Formula  Space group  System  Method  Remark  Calculated band gap [eV]  experiment
Cu2Se4SnTl2(110) surface  Fmm2  16.0 Å film  HISS  doubtful: the cells may differ in a second way, such as a distortion that only some of them made, so their differences needn't come from the stated change  1.69  -
Hf5Mn4Ru  P4/mmm  -  DFT-HSE06  -  0.00  -
ordered In0.8Ga0.2N(100) surface  Imm2  3.4 Å film  HSEsol  -  2.12  In0.8Ga0.2N (alloy, P63mc): band gap = 0.98 eV (film, 10 K, photoluminescence)
AgPRb2S4  P-1  -  DFT-r2SCAN  -  2.70  band gap = 2.6 eV (298 K, diffuse reflectance)
O8Pb3Sn  Pm  -  DFT-HSE06  -  0.78  -
NbRu5  Cmmm  -  DFT-PBEsol  -  0.00  -
Au2Ge2Np  Fmmm  -  DFT-r2SCAN  not the ground state  0.00  -
Br4CdGe  C2/m  two-dimensional (2D) nanosheet, 2 layers  DFT-HSE06  -  3.51  -
TaSn3S6Se2  Pm  sheet, 2 layers  r2SCAN-L  -  0.00  -
FeGa3Mg2  Cmcm  -  DFT-HSE06  -  0.00  -
Zr6AlAs2  P-62m  (10-10) surface, 6.3 Å film  r2SCAN+D3(BJ)  -  0.00  -
FePd3(11-20) surface  R-3m  5.4 Å film  r2SCAN+rVV10  -  0.00  bulk FePd3 (Pm-3m): band gap = 0 eV (a metal, no gap)
CN2VW2(11-20) surface  P-6m2  7.1 Å film  DFT-PBEsol  -  0.00  -
Ta3Al  -  (010) film, about 10 Å thick (on the ordered crystal's own axes), with Si for the outermost Al  HSE12  -  0.00  -
PtZn3(100) surface  I4/mmm  3.7 Å film  DFT-HSE06  -  0.00  -
AuV8(101) surface  I4/mmm  11.6 Å film  r2SCAN+D3(BJ)-ATM  -  0.00  -
pyrite-type MgO2(110) surface  -  6.8 Å film  HISS  -  5.19  MgO2 (Pa-3): optical gap = 4.41 eV (nanostructure, UV-Vis absorption)
GeZr2(10-10) surface  P-62m  19.2 Å film  DFT-PBEsol  -  0.00  -
Al2CoNi2  -  thin film exposing the (001) face, about 7 Å thick (on the ordered crystal's own axes), with Pt for the outermost Ni  HSE12s  -  0.00  -
AlAsB2PSb  Cm  -  DFT-HSE06  -  0.99  -
PdSi3Sr(100) surface  I4mm  8.5 Å film  DFT-HSE06  -  0.00  -
Al5CoCuPt  -  thin film exposing the (110) face, about 8 Å thick, with Ti for the outermost Al  DFT-r2SCAN  -  0.00  -
Al2Ni3Zn(110) surface  P4/mmm  6.1 Å film  r2SCAN+rVV10  -  0.00  -
Ir8Ru(110) surface  I4/mmm  5.7 Å film  DFT-HSE06  -  0.00  -